Calculated properties

[r²SCAN] Cd3AlGa2Sb3Te3 [Cm]: computed band gap = 0.64 eV
[SevenNet-l3i5 (machine-learned potential)] potassium silver magnesium sulfide (KAgMgS2) [P2/c]: formation energy = -1.00 eV/atom
[r²SCAN] zirconium germanide (ZrGe) [Cmcm], -1.5% biaxial strain in the (001) plane: density of states within about 0.2 eV of the Fermi level = 0.335 states/eV per atom, mean Fermi velocity = 4.212 10⁵ m/s, energy relative to the unstrained cell = 6.353 meV/atom, mean in-plane stress, positive in tension = -3.690 GPa
[PBEsol] titanium carbide (Ti3C2) [R-3m]: resistivity times mean free path, ρλ (along c) = 26.60 10⁻¹⁶ Ω m²
[LDA] AlSiCN [P3m1], +1.2% biaxial strain in the (0001) plane: volume = 10.4 Å³/atom
[r²SCAN] ferroelectric LiNbO3 [R3c], +1% biaxial strain in the (11-20) plane, other dimensions held: lowest optical phonon at the zone centre (negative if imaginary) = 152.1 cm⁻¹
[Stillinger-Weber (force field)] Hg4SeS3 [Amm2]: volume = 27.8 Å³/atom
[AM05] B1 CdS, +3% biaxial strain in the (111) plane, other dimensions held (remark: doubtful: the gap is so narrow that the bands may be crossed or inverted): computed smallest direct gap = 1.114 eV [expt.: unstrained CdS (P63mc): band gap = 2.4 eV (bulk)]
[N12] ordered Hg0.5Zn0.5Te [I-42d], at 4.5 GPa (remark: without LO-TO splitting): highest zone-center phonon = 211 cm-1
[LAK] ZrTiNSe [P-6m2]: formation energy = -1.43 eV/atom
[r2SCAN+D3(BJ)] Pt3Se4Te2 [P3m1], +0.8% uniaxial strain along [11-20]: volume = 21.9 Å³/atom
[PBEsol] lead cadmium sulfide (Pb3CdS4) [R-3m]: formation energy = -0.55 eV/atom
[AM05+SOC] TiNi2Al intermetallic [Fm-3m]: density of states within about 0.2 eV of the Fermi level = 0.856 states/eV per atom
[HSE06] WSnS2Te2 [C2]: formation energy = -0.17 eV/atom
[PBEsol] ruthenium nickel aluminum germanide (Ru2Ni4Al3Ge3) [I4/mmm]: volume = 12.4 Å³/atom
[PET-OMat-S (machine-learned potential)] SrMgZnGa2 intermetallic [I-4m2], at 1 GPa (remark: without LO-TO splitting): highest zone-center phonon = 237 cm-1
[r²SCAN] Ba2AuIn3 intermetallic [Cm], at 4 GPa: lowest optical phonon at the zone centre (negative if imaginary) = 48.20 cm⁻¹
[PBE0-1/3] AgInSnTe3Se [P1] (remark: without LO-TO splitting): highest zone-center phonon = 225 cm-1
[PBEsol] lanthanum copper iodide (La2Cu2I) [P-6m2]: formation energy = -0.66 eV/atom
[OFR2] CaYCuAg intermetallic [F-43m], on the lattice of CaYAuAg: density of states within about 0.2 eV of the Fermi level = 0.735 states/eV per atom, mean Fermi velocity = 5.327 10⁵ m/s
[r2SCAN+SOC] PtAg intermetallic [Pmmn]: formation energy = -0.02 eV/atom
[PBEsol] ordered ZrW0.5Mo1.5 [R-3m]: volume = 17.9 Å³/atom
[PBEsol] La2PdZnAs2O2 [P-4m2]: elastic constant C33 = 88.73 GPa, elastic constant C44 = 35.71 GPa, Poisson's ratio (Hill average) = 0.317, longitudinal speed of sound in a polycrystal = 4.253 km/s, transverse speed of sound in a polycrystal = 2.204 km/s, elastic Debye temperature = 279.8 K
[HSE06] WSi2C3 [Imm2], -0.75% uniaxial strain along [001]: volume = 11.1 Å³/atom
[HSE06] GaAl3As3Bi [R3m]: computed smallest direct gap = 0.885 eV
[r²SCAN] indium gallium aluminum arsenide (InGa2Al3As6) [Pmm2]: lattice constant a = 4.060 Å, lattice constant b = 12.19 Å, lattice constant c = 5.746 Å, density = 4.582 g/cm³, mean distance to the nearest neighbour = 2.468 Å
[WC] ZnPbSn2S2Se2 [P2/m]: computed band gap = 0.00 eV
[r2SCAN+SOC] CaScSe2 [R-3m], on the lattice of CaYSe2: computed band gap = 0.00 eV
[PBE0] copper aluminum sulfide (CuAlS2) [C2]: computed band gap = 3.92 eV [expt.: CuAlS2 (I-42d): band gap = 3.46 eV]
[PBEsol] WRu3 intermetallic [I4/mmm]: bulk modulus = 338 GPa
[PBEsol] MnSTe [F-43m]: lowest optical phonon at the zone centre (negative if imaginary) = 103.4 cm⁻¹
[WC] NaAsSe2 [R-3m]: electron effective mass = 0.14 m_e